First-principles data

[r²SCAN] monoclinic iridium ditelluride (IrTe2) (C2/m), (1 1 0) face, slab thickness = 9.3 Å: WF = 5.07 eV; vs expt.: IrTe2 (P-3m1): work function = 5.3 eV (single crystal, (001) face, 298 K, photoemission secondary-electron edge)
[GGA-PBE] rhombohedral ZnSiSb2 (R3m), (11-20) face, slab thickness = 10.7 Å (remark: doubtful): WF = 4.48 eV